According to HSE06@PBE, Li2HCl in R-3m has a theoretical band gap of 5.13 eV.
According to PBE0@PBE, PbCdS2 in P3m1 (pressure: 3 GPa) has a theoretical band gap of 2.27 eV.
As measured, Li3PO4 (Pnma) has an optical gap of 8.37 eV (single crystal, 78 K, optical absorption edge at K = 100 cm-1). According to HSE06@PBE, γ-Li3PO4 has a theoretical band gap of 7.58 eV.
At the PBE+D3(BJ) level, BiTe in P63/mmc shows a theoretical band gap of 0.00 eV.
At the PBEsol+D3 level, AlBiO3 in R-3 (under biaxial strain of +2.4% in the (0001) plane) (remark: doubtful: it relaxed to a cell whose proportions differ from the given one's by over 8%) shows a theoretical band gap of 2.32 eV.
According to mBJ, ScLuO3 in R3 has a theoretical band gap of 5.39 eV.
According to DFT-HSE06, LiAg3O2 in R-3m (at 7.5 GPa) has a theoretical band gap of 2.43 eV.
According to HSE06@PBE, cubic CsPbF3 in Pm-3m has a theoretical band gap of 3.96 eV.
At the DFT (LDA) level, half-Heusler HfNiSi shows a theoretical band gap of 0.80 eV.
At the HSE06@PBE level, ordered Sn0.5Si0.5C in P63mc (ε_biax = -2.4% in the (0001) plane, all other strains zero) shows a theoretical band gap of 1.79 eV.
As measured, TlBiS2 (R-3m) has a band gap of 0.4 eV. According to HSE06@PBE, TlBiS2 in R-3m has a theoretical band gap of 0.88 eV.
As measured, Si0.5Ge0.5 (alloy, amorphous) has an optical gap of 1.45 eV (film, hydrogenated a-Si,Ge:H, about 50 at.% Ge, glow discharge, Tauc plot). At the DFT-PBEsol level, zinc-blende Si0.5Ge0.5 in F-43m (under biaxial strain of +0.5% in the (001) plane) shows a theoretical band gap of 0.38 eV.
Experiment gives Cd0.25Zn0.75O (alloy, P63mc) a band gap of 2.46 eV (film, near-band-edge luminescence). According to HSE06@PBE, ordered Cd0.25Zn0.75O in Pm has a theoretical band gap of 1.95 eV.
At the DFT-HSE06 level, K2SnCl6 in Fm-3m (+1.2% strain applied along the [110] axis) shows a theoretical band gap of 3.62 eV.
Experiment gives Si3N4 (amorphous) a band gap of 5.0 eV (approximate value). According to DFT-PBE, willemite-II Si3N4 in I-43d has a theoretical band gap of 4.03 eV.
At the DFT-HSE06 level, beta-K2CO3 in C2/c shows a theoretical band gap of 5.49 eV.
At the HSEsol level, Mo4S2SeTe5 in P3m1 shows a theoretical band gap of 0.17 eV.
Experimentally, Cd0.5Zn0.5S0.5Se0.5 (wurtzite, P63mc) has a band gap of 2.45 eV (film, 300 K, optical transmission). According to DFT-PBEsol, CdZnSSe in P3m1 has a theoretical band gap of 0.57 eV.
Experimentally, Mn (phase not stated) at ambient pressure has a band gap of 0 eV (a metal, no gap). According to DFT-PBEsol, Mn in Fmmm (pressure: 15 GPa) has a theoretical band gap of 0.00 eV.
As measured, unstrained WO3 (P21/c) has a band gap of 2.6 eV (bulk). At the DFT-PBEsol level, tetragonal WO3 in P4/ncc (+3.6% biaxial strain in the (001) plane, other dimensions held) shows a theoretical band gap of 0.50 eV.
At the DFT-PBEsol level, Ti2NbVO8 in C2/m (at 6 GPa) shows a theoretical band gap of 0.00 eV.
In the lab, GaAl2N3 (alloy, P63mc) shows a band gap of 4.87 eV (film, optical transmittance and reflectance). According to PBE0@PBE, GaAl2N3 in Cm has a theoretical band gap of 5.27 eV.
Measurements on Cu2S (P21/c) find a band gap of 1.2 eV (p-type). According to r2SCAN+D4, Cu2S in Pn-3m has a theoretical band gap of 1.69 eV.
According to HSE06@PBE, RuO4 in C2/c (pressure: 2 GPa) has a theoretical band gap of 3.54 eV.
According to r2SCAN+D4, InAlO3 in R3c (under biaxial strain of -1% in the (0001) plane) has a theoretical band gap of 2.98 eV.
At the DFT (LDA) level, BiSbAs2O8 in Pm shows a theoretical band gap of 2.98 eV.
At the DFT-HSE06 level, Ba3ZrTi2O9 in Pmm2 (+1% strain applied along the [001] axis) shows a theoretical band gap of 3.64 eV.
Experiment gives ZnS (P63mc) a band gap of 3.91 eV (2H, 2 K, gap at Gamma). According to PBE+D3, 2H-ZnS has a theoretical band gap of 2.23 eV.
According to DFT-PBEsol, Ti5CN4 in R-3m (ε_biax = +2% in the (0001) plane, all other strains zero) has a theoretical band gap of 0.00 eV.
According to DFT-PBE, K2Pb2Si2O7 in P-3 has a theoretical band gap of 3.10 eV.
According to r2SCAN+rVV10, GaBNP in P-6m2 (under biaxial strain of +0.5% in the (0001) plane) has a theoretical band gap of 1.07 eV.
At the DFT (LDA) level, Bi4P2Te5Se in P3m1 (under biaxial strain of -1% in the (10-10) plane) shows a theoretical band gap of 0.00 eV.